{"formula": "CuPtSn₈", "sg": "C222", "xc": "SevenNet-l3i5 (machine-learned potential)", "remark": "without LO-TO splitting", "highest phonon wavenumber at q = 0 (without LO–TO splitting) [cm-1]": 135}
{"formula": "Ca6HfSe2S6", "sg": "Fm-3m", "xc": "DFT (PBEsol)", "remark": "without LO-TO splitting", "highest phonon wavenumber at q = 0 (without LO–TO splitting) [cm-1]": 300}
{"formula": "Ti₄TaCo₃", "sg": "P4/mmm", "xc": "EAM (force field)", "remark": "without LO-TO splitting", "highest phonon wavenumber at q = 0 (without LO–TO splitting) [cm-1]": 265}
{"formula": "MgInBr₂Cl", "sg": "P4/mmm", "case": "+1% [110] uniaxial strain", "xc": "SevenNet-0 (machine-learned potential)", "remark": "without LO-TO splitting", "highest phonon wavenumber at q = 0 (without LO–TO splitting) [cm-1]": 276}
{"formula": "ScSbO₄", "sg": "P2₁/c", "xc": "r2SCAN meta-GGA", "remark": "without LO-TO splitting", "highest phonon wavenumber at q = 0 (without LO–TO splitting) [cm-1]": 784}
{"formula": "orthorhombic copper germanide", "case": "-1% [001] uniaxial strain", "xc": "r2SCAN meta-GGA", "remark": "without LO-TO splitting", "highest phonon wavenumber at q = 0 (without LO–TO splitting) [cm-1]": 240}
{"formula": "Mg₃Zn₂Sn", "sg": "P4/mmm", "xc": "PET-MAD-S 1.6 (machine-learned potential)", "remark": "without LO-TO splitting", "highest phonon wavenumber at q = 0 (without LO–TO splitting) [cm-1]": 235}
{"formula": "BeCd₃Se₂Te₂", "sg": "Cmm2", "xc": "DFT (PBEsol)", "remark": "without LO-TO splitting", "highest phonon wavenumber at q = 0 (without LO–TO splitting) [cm-1]": 421}
{"formula": "Ba₃Sb₂O₈", "sg": "R3̄m", "case": "biaxial ε∥ = -1.2%, (0001) plane", "xc": "HSE06 hybrid DFT", "remark": "without LO-TO splitting", "highest phonon wavenumber at q = 0 (without LO–TO splitting) [cm-1]": 791}
{"formula": "Ge3Si7", "sg": "Imm2", "case": "on the lattice of Sn3Si7", "xc": "PET-MAD-S 1.6 (machine-learned potential)", "remark": "without LO-TO splitting", "highest phonon wavenumber at q = 0 (without LO–TO splitting) [cm-1]": 439, "observed": "Ge3Si7 (alloy, Fd-3m): highest zone-centre phonon = 499 cm⁻¹ (film, Raman)"}
{"formula": "CuAg", "sg": "P6/mmm", "case": "in the unit cell of CuIn", "xc": "HSE06 hybrid DFT", "remark": "without LO-TO splitting", "highest phonon wavenumber at q = 0 (without LO–TO splitting) [cm-1]": 182}
{"formula": "HfSnPt₂Se₈", "sg": "P2/m", "case": "+2.4% [100] uniaxial strain", "xc": "r²SCAN+D3(BJ)", "remark": "without LO-TO splitting", "highest phonon wavenumber at q = 0 (without LO–TO splitting) [cm-1]": 236}